With GGA-PBEsol, we obtain for a neutral Li antisite on the Nb site (Li_Nb) (site 2 of 2) in Nb2LiNaO6 (R3, No. 146) (40-atom cell, from the pure elements) (remark: doubtful: it includes the strain energy of another functional's geometry) an E_form of 12.24 eV. Calculations on a (100) slab of CdSrSi3 (I4mm, No. 107) (4.6 Å film) with GGA-PBEsol (remark: doubtful) yield an electronic density of states near the Fermi level (within about 0.2 eV) of 0.394 states/eV per atom. With GGA-PBE, we obtain for a (11-20) slab of ZnS (R3m, No. 160) (5.8 Å film) a surface energy γ of 0.42 J m-2. Calculations on a (11-20) slab of ZnGaInO4 (R3m, No. 160) (5.0 Å film) with revPBE+D3(BJ) yield a valence band maximum below the vacuum level of 5.70 eV. Calculations on In8Ag3Ni (P422, No. 89) with GGA-PBEsol yield a computed Eg of 0.00 eV. Calculations on a (100) slab of t-ZrO2 (3.6 Å film) with HSE06@PBE yield a computed lowest direct band-gap energy E_dir of 5.522 eV. Measurements on ZrO2 (tetragonal, P42/nmc) find a smallest direct gap of 5.87 eV (film, nanostructure, 5 nm layers in Al2O3 nanolaminate, Al2O3 absorption subtracted, optical transmission and reflection). Calculations on an isolated sheet of α-GeSe (3 layers) with LDA yield a valence band maximum below the vacuum level of 4.78 eV. In experiments on GeSe (orthorhombic (GeS-type, Pnma)), the ionisation energy is 5.47 eV (photoemission). Calculations on TaNbW2Se8 (Pmm2) with PBE+D3(BJ) yield a volume of 20.5 A^3/atom. With GGA-PBE, we obtain for a (100) slab of ordered NiGe0.5Si0.5 (Pmn21, No. 31) (6.8 Å film) an electronic density of states near the Fermi level (within about 0.2 eV) of 0.460 states/eV per atom. Calculations on a neutral Li interstitial (Li_i) in rock-salt SnTe (32-atom cell, Te-rich) with PET-OMat-S (machine-learned potential) yield an E_form of -0.56 eV. With LDA, we obtain for CdAlCrS4 (Imma) (remark: doubtful) a directionally averaged hole effective mass (harmonic mean) of 0.919 m_0. Calculations on an isolated sheet of HfSTe (P3m1, No. 156) (2 layers) with LDA (remark: doubtful) yield a vacuum work function of 5.23 eV.